GGA-PBE gives Nb₄MoRu₃ (Im3̄m, #229) a formation energy of -0.22 eV per atom.
GGA-PBE gives CaCo₂Sb₂ (P4/nmm, #129) a magnetic moment of 0.00 μB per atom.
r²SCAN gives LiBrF6 (Fm-3m) a formation energy of -1.48 eV per atom.
GGA-PBE predicts that PdTa₂S₆ (C2/m, #12) has a density of 5.23 g/cm³, an energy above competing phases of -26 meV/atom, a cohesive energy of 5.12 eV/atom and a states at Fermi level of 0.13 per eV per atom.
r²SCAN gives UHfN₂ (R3̄m, #166) a density of 14.11 g/cm³, an energy above competing phases of -43 meV/atom, a cohesive energy of 7.14 eV/atom and a states at Fermi level of 0.33 per eV per atom.
r²SCAN gives TlSrHfTaO₆ (R3, #146) a density of 9.13 g/cm³ and a cohesive energy of 6.56 eV/atom.
r²SCAN+rVV10 gives Na₄CrO₂F₃ (C2/m, #12) a magnetic moment of 0.00 μB per atom.
r²SCAN gives BaHgSn (P6₃/mmc, #194) a density of 7.39 g/cm³, a cohesive energy of 2.62 eV/atom and a states at Fermi level of 0.09 per eV per atom.
r²SCAN gives Y₂Ni₃ (Cmce, #64) a bulk modulus of 106 GPa.
GGA-PBE predicts that NdRuSi₂ (P2₁/m, #11) has a formation energy of -0.82 eV per atom.
r²SCAN predicts that Tb₂Ni₂Al (Immm, #71) (remark: 4f moments left out) has a magnetic moment of 0.00 μB per atom.
r²SCAN gives NaMn₂InS₄ (P3̄m1, #164) a formation energy of -1.10 eV per atom.
r²SCAN predicts that CuGeTeO₆ (C2, #5) has a shear modulus of 50 GPa and a Young's modulus of 134 GPa.
DD-r²SCANH with spin-orbit coupling predicts that CsCdSb (P6̄m2, #187) has an excess of the least direct gap over the band gap by DD-r2SCANH of 0.12 eV.
r²SCAN predicts that V₂CoB₂ (Immm, #71) has a shear modulus of 202.1 GPa and a Young's modulus of 492 GPa.
r²SCAN+D4 gives GaH₂(BH₄) (P2₁, #4) a volume of 9.9 Å³ per atom.
GGA-PBE predicts that Rb₂CuF₄ (Cmce, #64) has a calculated least direct gap of 1.20 eV.
r²SCAN+rVV10 predicts that Na2LaBiTe4 (C2) has a density of 5.61 g/cm³, an energy above competing phases of 31 meV/atom and a cohesive energy of 3.48 eV/atom.
GGA-PBE gives NaI (P6₃/mmc, #194) a volume of 42.3 Å³ per atom. Experiment gives NaI (Fm-3m) a volume of 33.90 Å³/atom (diffraction).
HSE06+D3 gives KPbIF₂ (I4mm, #107) a volume of 23.7 Å³ per atom.
r²SCAN predicts that Cu₂ZnSnS₄ (I4̄, #82) has a calculated least direct gap of 0.48 eV.
r²SCAN+rVV10 predicts that Ra₂BaTeS₂ (P3̄m1, #164) has a volume of 38.0 Å³ per atom.
r²SCAN+U predicts that double perovskite Ba2MnMoO6 (Fm-3m) has a density of 6.28 g/cm³ and an energy above competing phases of -38 meV/atom.
r²SCAN+rVV10 predicts that Zn₂MnPd₂O₈ (C2/m, #12) has a volume of 10.8 Å³ per atom.